Calculated properties

Formula & Space group & System & lab value & Method & Remark & Result \\
\hline
PbTiO$_{3}$ & R3m & -1% uniaxial strain along [0001] & - & PBEsol0 & - & theoretical VBM–CBM gap 3.94 eV \\
InGa$_{5}$Te$_{5}$Se & - & freestanding sheet, +2.25% biaxial strain in its plane & - & PBE & - & strain energy 5.925 meV per atom; mean in-plane 2D stress (positive = tensile) 1.057 N/m \\
L12 Pt3Zn & Pm-3m & +3% uniaxial strain along [001] & - & PBEsol & doubtful & average band velocity magnitude at E$_{F}$ 4.062 10⁵ m/s \\
Y2O2Te & I4/mmm & +2% biaxial strain in the (001) plane, other dimensions held & - & PBEsol & - & static dielectric constant κ 30.4 \\
AlVGe$_{2}$ & R3m & - & - & PET-MAD-S 1.6 (machine-learned potential) & - & lowest Γ-point phonon frequency excluding acoustic modes (imaginary reported as negative) 58.55 cm⁻¹ \\
HfCo5NiGe6 & Cmm2 & at 15 GPa & - & vdW-DF-cx & - & N(E) within ~0.4 eV of E$_{F}$ 0.666 states/eV per atom; largest local magnetic moment (spin contribution) 0.001 Bohr magnetons \\
Ti2SiGe & Pmma & - & - & r2SCAN & - & unit cell dimension a 6.379 Å; lattice parameter b 3.560 Å; unit-cell edge length c 6.167 Å; density ρ 4.658 g/cc; average nearest-neighbor distance 2.601 Å; shortest Ge–neighbor distance in the first coordination shell 2.601 Å \\
Pt$_{2}$GeSi & Pmc2$_{1}$ & - & - & PET-OMat-S (machine-learned potential) & without LO-TO splitting & highest phonon wavenumber at q = 0 (without LO–TO splitting) 369 cm⁻¹ \\
ZrTiH$_{2}$ & Pm & -1.5% biaxial strain in the (001) plane & - & PET-MAD-S 1.6 (machine-learned potential) & - & mean atomic volume 11.3 Å3/atom \\
Ge$_{3}$Si$_{3}$N$_{8}$ & Pm & +0.75% biaxial strain in the (001) plane & - & PBEsol & - & unit cell dimension a 7.881 Å; lattice parameter b 3.016 Å; unit-cell edge length c 7.808 Å; density ρ 4.276 g/cc; average nearest-neighbor distance 1.767 Å; shortest Ge–neighbor distance in the first coordination shell 1.813 Å \\
MgZn$_{3}$O$_{4}$ & Pm & +0.75% biaxial strain in the (010) plane & - & r2SCAN & - & d$_{max}$ from Mg to its first coordination shell 1.974 Å; lattice strain Δd/d$_{0}$ of the (010) planes -0.653 % \\
KLiTa2O6 & R3m & - & - & r2SCAN & doubtful & unit-cell edge length c 16.33 Å \\
ZrPtS4 & P2/m & - & - & PBE+D3(BJ) & - & theoretical minimum direct band gap 0.808 eV \\
InSc$_{3}$AlN$_{5}$ & R3m & - & - & PBE & - & mean atomic volume 11.2 Å3/atom \\
PbTaO$_{3}$ & Pm$\bar{3}$m & - & - & optB88-vdW & - & enthalpy of formation -2.46 eV/atom \\
InGaAsCl & R3m & - & - & optB88-vdW & - & electron band mass 0.55 mₑ \\
AlB$_{5}$N$_{6}$ & P3m1 & - & - & r2SCAN+D3(BJ) & - & N(E) within ~0.4 eV of E$_{F}$ 0.105 states/eV per atom \\
CdZnSiGeO6 & R3 & - & - & PBEsol & - & electron band mass 0.27 mₑ \\
Pt2Ge & P63/mmc & - & - & LDA & - & N(E) within ~0.2 eV of E$_{F}$ 0.543 states/eV per atom \\
ZrS2 & P-3m1 & - & - & LDA & - & isotropic shear modulus μ (Hill approximation) 32.93 GPa; isotropic Young's modulus in the Voigt–Reuss–Hill (VRH) scheme 80.09 GPa; stiffness matrix element C11 149.9 GPa; stiffness matrix element C12 31.37 GPa; stiffness matrix element C13 11.86 GPa \\
orthorhombic ZnSiN$_{2}$ & - & -2% biaxial strain in the (010) plane & ZnSiN2 (Pna21): a = 5.246, b = 6.28, c = 5.022 Å (powder XRD, on the paper's own axes) & PBE & - & unit cell dimension a 5.178 Å; lattice parameter b 6.404 Å; unit-cell edge length c 4.971 Å; density ρ 4.896 g/cc; average nearest-neighbor distance 1.816 Å; shortest N–neighbor distance in the first coordination shell 1.740 Å \\
CsCu$_{2}$Br$_{3}$ & Cmcm & - & optical gap 3.89 eV (powder, photoluminescence excitation peak at room temperature) & AM05 & - & theoretical VBM–CBM gap 1.83 eV \\
Ni7Ge2Si2 & P3m1 & at 6 GPa & - & AM05 & - & N(E) within ~0.4 eV of E$_{F}$ 0.498 states/eV per atom \\
Cs2AgTaS4 & Fddd & - & - & PBEsol & - & d$_{max}$ from S to its first coordination shell 2.514 Å \\